| Formula | Space group | Case | experiment | Method | Remark | Result |
|---|---|---|---|---|---|---|
| La4In4SeS | C2/m | - | - | GGA-PBEsol | - | bulk modulus B<sub>0</sub> 64 GPa |
| AlFeH<sub>6</sub> | R-3, no. 148 | - | - | HSE03 | - | magnetization M 0.1 μB per atom |
| LuAlWO6 | P312 | - | - | r²SCAN | - | hole effective mass (harmonic mean over directions) 1.711 m_e |
| ZnCd4SSe4 | Imm2 | +3% shear strain between [100] and [010] | - | DD-RSH-CAM | - | computed minimum direct band gap 1.730 eV |
| In5As3Sb2 | Imm2 | - | - | PET-MAD-S 1.6 (machine-learned potential) | - | Θ<sub>D</sub> (elastic) 213.3 K |
| Ge<sub>4</sub>SnSSe<sub>4</sub> | R3m, no. 160 | [1-100] axis strained uniaxially by +2.25% | - | PET-MAD-S 1.6 (machine-learned potential) | - | volume per atom 24 Å^3/atom |
| V<sub>3</sub>Te<sub>2</sub> | I4/mmm, no. 139 | - | - | HSE06 | - | electronic density of states near the Fermi level (within about 0.2 eV) 0.565 states/eV per atom |
| Mg₂Cd₄TeSSe₄ | C2/m | -2.25% biaxial strain in (001), no Poisson relaxation | - | N12 | without LO-TO splitting | highest Γ-point phonon frequency 250 cm^-1 |
| CdHg4SeTe4 | R3m | +1.5% biaxial strain in the (11-20) plane | - | HSE12s | - | computed energy gap 0.0 eV |
| SrH<sub>4</sub>O<sub>2</sub>Cl<sub>2</sub> | C2/m, no. 12 | - | SrH4O2Cl2 (C2/c): refractive index 1.594 (at 589 nm) | r²SCAN | - | ε<sub>∞</sub> (isotropic average) 2.257; direction-averaged n(0) 1.502 |
| IrCsRb<sub>2</sub>Cl<sub>6</sub> | I4/m, no. 87 | - | - | GGA-PBEsol | - | hole effective mass (harmonic mean over directions) 4.791 m_e |
| Cd<sub>2</sub>Cu<sub>2</sub>Ba<sub>2</sub>S<sub>5</sub> | C2/m, no. 12 | [001] axis strained uniaxially by -2% | unstrained Cd2Cu2Ba2S5 (C2/m): band gap 2.21 eV (UV-vis diffuse reflectance) | r²SCAN+rVV10 | - | computed minimum direct band gap 1.538 eV |
| In<sub>2</sub>AlAg | Amm2, no. 38 | - | - | PET-OMat-S (machine-learned potential) | - | shear modulus (VRH average) 12.81 GPa; Young's modulus E in the Hill approximation 35.20 GPa; ν (Hill average) 0.374; longitudinal wave speed c<sub>L</sub> in a polycrystal 3.098 km s⁻¹; transverse sound velocity v<sub>t</sub> of the polycrystalline aggregate 1.388 km s⁻¹; Θ<sub>D</sub> (elastic) 164.5 K |
| Ti3CuAl2 | P3m1 | - | - | HSE06 | doubtful: it includes the strain energy of another functional's geometry | heat of formation 0.0 eV per atom |
| In<sub>2</sub>Al<sub>2</sub>PAsSb<sub>2</sub> | Cm, no. 8 | [100] axis strained uniaxially by -1% | - | r²SCAN | - | volume per atom 28 Å^3/atom |
| SiSe2 | I-42d | on the lattice of SiS2 | - | GW (G₀W₀@HSE06) | - | computed minimum direct band gap 2.772 eV |